{"formula": "BaZrPCl", "case": "2D slab", "xc": "GGA-PBE", "remark": "doubtful", "EA [eV]": 3.28}
{"formula": "Ca6SnGeO2", "sg": "Fm-3m, No. 225", "case": "Sb-on-Ge substitution (Sb_Ge), 1 in 4", "xc": "GGA-PBEsol", "unit-cell parameter a [angstrom]": 9.464, "mean distance between the dopant and its 12 nearest neighbours [angstrom]": 3.405, "relative change in volume per atom [%]": 0.674}
{"formula": "Sn2S3Se", "sg": "Imm2, No. 44", "case": "Cl-on-S substitution (Cl_S) (site 2 of 3), 1 in 12", "xc": "GGA-PBE", "remark": "doubtful: it includes the strain energy of another functional's geometry", "substitution energy E_sub [eV]": -0.66}
{"formula": "Pb4Te3Se", "sg": "Pm-3m", "xc": "GGA-PBEsol", "mass density [g/cm3]": 8.369, "mean distance to the closest neighbouring atom [angstrom]": 3.175, "unit-cell parameter a [angstrom]": 6.350, "average distance between Se and its 6 nearest neighbours [angstrom]": 3.175, "average distance between Te and its 6 nearest neighbours [angstrom]": 3.175}
{"formula": "Pb2SeSO6", "case": "sheet", "xc": "GGA-PBEsol", "ΔEf [eV/atom]": -1.13}
{"formula": "CdSe", "case": "(110) slab, about 8 Å thick, with Te for the outermost Se", "xc": "GGA-PBE", "WF [eV]": 4.72}
{"formula": "pyrite-type OsSe2", "case": "S-on-Se substitution (S_Se), 1 in 16", "xc": "r²SCAN", "remark": "doubtful: it includes the strain energy of another functional's geometry", "substitution energy E_sub [eV]": -0.15}
{"formula": "MnP-type NiSi", "sg": "Pnma, No. 62", "case": "Fe-on-Ni substitution (Fe_Ni), 6.25% Fe", "xc": "GGA-PBE", "unit-cell parameter a [angstrom]": 5.213, "unit-cell edge length b [angstrom]": 3.289, "cell length c [angstrom]": 5.692, "mean distance between the dopant and its 10 nearest neighbours [angstrom]": 2.477, "relative change in volume per atom [%]": -0.165}
{"formula": "orthorhombic FeB4", "xc": "GGA-PBEsol", "unit-cell parameter a [angstrom]": 4.469, "unit-cell edge length b [angstrom]": 5.264, "cell length c [angstrom]": 2.992, "mass density [g/cm3]": 4.676, "mean distance to the closest neighbouring atom [angstrom]": 1.758, "minimum nearest-neighbour distance [angstrom]": 1.700, "lab value": "a = 4.579, b = 5.298, c = 2.999 Å (orthorhombic Pnnm, single crystal X-ray diffraction, on the paper's own axes)"}
{"formula": "NaSnP(11-20) surface", "sg": "P63mc, No. 186", "case": "5.8 Å film", "xc": "PET-MAD-S 1.6 (machine-learned potential)", "surface formation energy [J m-2]": 0.65}
{"formula": "TiVMnFe(110) surface", "sg": "P4mm, No. 99", "case": "4.1 Å film", "xc": "GGA-PBEsol", "remark": "doubtful", "mean distance to the closest neighbouring atom [angstrom]": 2.286, "height difference between the highest and lowest nuclei in the film [angstrom]": 2.183, "minimum nearest-neighbour distance [angstrom]": 2.239}
{"formula": "W4Re", "sg": "C2/m, No. 12", "xc": "GGA-PBE", "unit-cell parameter a [angstrom]": 13.06, "unit-cell edge length b [angstrom]": 4.473, "cell length c [angstrom]": 2.747, "mass density [g/cm3]": 19.26, "mean distance to the closest neighbouring atom [angstrom]": 2.730, "conventional unit cell angle β [deg]": 98.03}
{"formula": "Ga6PAs2Sb3", "sg": "Pm, No. 6", "case": "neutral vacancy on the Ga sublattice (V_Ga) (site 4 of 6), 24-atom cell", "xc": "GGA-PBE", "remark": "doubtful", "M_tot per cell [μ_B]": 0.163, "highest spin moment of any atom [μ_B]": 0.020}
{"formula": "Ti2CN", "sg": "R-3m, No. 166", "case": "neutral vacancy on the C sublattice (V_C), 28-atom cell, from the pure elements", "xc": "GGA-PBEsol", "formation enthalpy [eV]": 0.80}
{"formula": "CoAg(11-20) surface", "sg": "R-3m, No. 166", "case": "8.0 Å film", "xc": "GGA-PBEsol", "magnetic moment [Bohr magnetons per atom]": 0.84}
{"formula": "TiSi2(010) surface", "sg": "Immm, No. 71", "case": "11.9 Å film", "xc": "MACE-MPA-0 (machine-learned potential)", "surface formation energy [J m-2]": 1.93}